Benchmark for CeNi2Sn2 (I4/mmm)

### Volume
| source | value | notes |
|---|---|---|
| lab | 19.95 Å³/atom | diffraction |
| r2SCAN meta-GGA | 20.43 Å³/atom | calculated |